Sr₂HfTiO₆ in I4/m, No. 87; DFT (PBEsol); volume: 12.6 Å³/atom
MoN₂ in P6₃/mmc, No. 194; AM05; volume: 9.3 Å³/atom
Ni; ADP (force field); volume: 10.9 Å³/atom; vs experiment: volume 10.94 Å³/atom (293 K, diffraction)
HfTiSe4 in Cmmm, +3% uniaxial strain along [100]; DFT-LDA; volume: 23.7 Å³/atom
Hf2TiO6 in P-3m1, at 5 GPa; CHGNet 0.3.0 (machine-learned potential); volume: 10.2 Å³/atom
ErNi₂B₂C in I4/mmm, No. 139; DFT (PBEsol); volume: 10.5 Å³/atom
CdZn₃SO₃ in Pm, No. 6; DFT (PBEsol); volume: 14.7 Å³/atom
AlGa3P4 in R3m; PBE+D3(BJ); volume: 20.3 Å³/atom
Bi₃Sb in Pm, No. 6; DFT-LDA; volume: 33.2 Å³/atom
SnAl2HfO6 in P4/mmm, at 6 GPa; DFT (PBE); volume: 10.0 Å³/atom
NbTa2C2Si in P-3m1; MACE-MPA-0 (machine-learned potential); volume: 13.3 Å³/atom
HfZr₂TiSi₄ in Pm, No. 6, +1% uniaxial strain along [001]; DFT (PBE); volume: 17.0 Å³/atom
ordered Sn₀.₂₅Si₀.₂₅Ge₀.₅ in R3m, No. 160, +1.6% uniaxial strain along [0001]; revTPSS; volume: 25.3 Å³/atom
VFe₂Hf in Fm3̄m, No. 225; SevenNet-0 (machine-learned potential); volume: 13.8 Å³/atom
orthorhombic LaScO₃ in Pnma, No. 62; PW91; volume: 13.5 Å³/atom; vs experiment: volume 13.31 Å³/atom (diffraction)
CdZn₂O₃ in P6₃mc, No. 186; DFT (PBEsol); volume: 13.1 Å³/atom